HSE06@PBE predicts that InS (P-6m2) (on the lattice of InSe) has a calculated smallest direct gap of 1.029 eV. Experimentally, unstrained InS (β, orthorhombic) has a smallest direct gap of 2.58 eV.
HSE06@PBE gives Cs2Ge2Br3I3 (Pmmm) (under 1.5 GPa) a calculated smallest direct gap of 0.793 eV.
HSE06 gives ScGaN2 (P3m1) a calculated smallest direct gap of 3.297 eV.
PBE gives In2GaAlN4 (P3m1) (+2.4% [0001] uniaxial strain) a calculated smallest direct gap of 0.288 eV.
PBE0@PBE predicts that rutile-type zinc fluoride has a calculated smallest direct gap of 6.879 eV. Measurements on ZnF2 (P42/mnm) find a band gap of 7.0 eV.
HSE03 gives Na2CoGaO4 (C2/m) (+1.6% [010] uniaxial strain) a calculated smallest direct gap of 4.144 eV.
PBEsol gives fluorite cadmium fluoride (with the lattice vectors of CaF2) a calculated smallest direct gap of 3.320 eV. As measured, unstrained CdF2 (Fm-3m) has a smallest direct gap of 8.7 eV.
HSE06 gives a sheet of GeGaSbTe4 a calculated smallest direct gap of 0.848 eV.
BLYP predicts that InAlN2 (Pmc2_1) ((001)-plane biaxial strain: +1.6%) has a calculated smallest direct gap of 1.368 eV. As measured, Al0.5In0.5N (alloy, wurtzite, P63mc) has an optical gap of 2.56 eV (film, sputtered on sapphire, degenerate n-type 10^20-10^21 cm-3, Burstein-Moss shifted).
PBE gives LaLuO3 (lanthanum lutetium oxide) (P3m1) a calculated smallest direct gap of 4.385 eV. Experimentally, LaLuO3 (Pnma) has an optical gap of 5.6 eV (at an unstated temperature, on a single crystal).
HSE06@PBE gives BCT-zinc oxide a calculated smallest direct gap of 2.468 eV. Experimentally, ZnO (hexagonal, P63mc) has a band gap of 3.3 eV.
HSE06@PBE gives AlBN2 (Pmm2) (under 1 GPa) a calculated smallest direct gap of 3.870 eV.